Computed values

| crystal | space group | system | functional | remark | result | measured |
|---|---|---|---|---|---|---|
| Ni3Sn2S2 | R-3m | - | SevenNet-0 (machine-learned potential) | - | highest zone-centre vibration of the computed cell 418.0 cm⁻¹ | - |
| WMo2Si6(001) surface | C222 | slab thickness = 19.7 Å | PET-OMAD-S+D3(BJ) (machine-learned potential) | - | surface energy 2.74 J/m2 | - |
| MgBe3O4(010) surface | Cm | slab thickness = 5.7 Å | PBEsol+D3(BJ) | doubtful: it includes the strain energy of another functional's geometry | surface energy 1.69 J/m2 | - |
| CsGaS2-mC16(001) surface | - | slab thickness = 8.3 Å | PET-OMat-S (machine-learned potential) | - | surface energy 0.33 J/m2 | - |
| Al3GaP3As | Cm | - | GFN1-xTB (tight binding) | - | highest zone-centre vibration of the computed cell 396.1 cm⁻¹ | - |
| CuAl | P4/mmm | (110) surface, 10.3 Å film | revPBE | - | density of states within about 0.2 eV of the Fermi level 0.377 states/eV per atom | - |
| Zr2GeSiO8 | I-4 | - | PBE | - | calculated band gap 3.97 eV | - |
| Al5InP4As2 | Cm | - | PBE+D3 | doubtful | electron effective mass 0.35 m_e | - |
| α-WSi2 | - | - | MACE-MPA-0 (machine-learned potential) | - | volume 13.5 Å³/atom | volume = 13.48 Å³/atom (diffraction) |
| Sc2AlN3(001) surface | I4/mmm | slab thickness = 13.1 Å | RPBE | doubtful: it includes the strain energy of another functional's geometry | surface energy 0.81 J/m2 | - |
| MoSi3C4 | P3m1 | - | r²SCAN | - | density of states within about 0.4 eV of the Fermi level 0.216 states/eV per atom | - |
| Ti2HfCN2(110) surface | I4/mmm | slab thickness = 8.8 Å | PW91 | doubtful: it includes the strain energy of another functional's geometry | surface energy 1.15 J/m2 | - |